First-principles data

Compound  Space group  System  Functional  Remark  Computed band gap [eV]  experiment
SiBr4  P21/c  +1.5% biaxial strain in the (100) plane, other dimensions held  rev-vdW-DF2  -  3.76  -
tetragonal ordered Ga0.5Al0.5Sb  P-4m2  -  DFT-PBE  -  0.67  -
2H-tungsten disulphide  -  -2.25% strain along the [11-20] axis, no transverse cell relaxation  r²SCAN+D3(BJ)  -  1.12  unstrained WS2 (2H, P63/mmc): band gap 1.3 eV (bulk)
AlB5N4P2  P3m1  -  DFT-HSE06  -  1.52  -
3R-molybdenum disulphide  -  -  GW (G0W0@PBE)  -  1.11  -
trigonal LuScLa2O6  P3m1  -  DFT (LDA)  -  3.42  -
hexagonal TiSiC2  P63mc  under 4 GPa pressure  HSEsol  -  1.60  -
hexagonal NbAlC2  P63mc  keeping the GaNbC2 lattice  HSE06@PBE  -  1.36  -
monoclinic NiCrAs2Se6  C2  under 2 GPa pressure  rev-vdW-DF2  -  0.00  -
LiCl  P63/mmc  -  DFT-r2SCAN  -  5.81  LiCl (phase not stated): band gap 9.4 eV (minimum gap)
trigonal WNbTe4  P-3m1  -  SCAN  -  0.00  -
orthorhombic Zr3Pb2BaO9  Amm2  uniaxial [100] strain of +2%  GLLB-SC  -  5.71  -
orthorhombic MgGeSb2  Pna21  (001) plane strained biaxially by -1%  r²SCANh  -  0.98  -
monoclinic ordered Ge0.5Si0.5O2  C2  keeping the SnSiO4 lattice  DFT-PBEsol  -  3.25  -
tetragonal ordered AgIn0.5Ga0.5Se2  I-4  (110) plane strained biaxially by -1.2%  DFT-PBEsol  doubtful: the gap is so narrow that the bands may be crossed or inverted  0.08  unstrained AgIn0.5Ga0.5Se2 (alloy, I-42d): band gap 1.4 eV (optical transmission edge)
GeSi2O6  C2  -  GW (G0W0@PBEsol)  -  7.63  -
Ga2TeS  P4/mmm  -  SCAN  -  0.00  -
RbAlSiO4  P63  on the lattice of KAlSiO4  DFT-r2SCAN  -  5.47  -
tetragonal NbTiBa2O6  P4/mmm  -  revTPSS  -  0.00  -
rhombohedral ordered MgGe0.5Si0.5O3  R3  (0001) plane strained biaxially by +2%  HSE06@PBE  -  5.95  -
pyrite-type CdSe2  -  -  DFT (LDA)  -  0.47  -
Mg2Cl3Br  P3m1  -  GW (G0W0@PBE)  -  7.01  -
Mg6ZnO7  R-3m  -0.5% biaxial strain in the (11-20) plane  DFT-PBE  -  3.38  -
HfGeSi2O8  Pm  +3% biaxial strain in the (010) plane  GW (G0W0@PBE)  -  3.73  -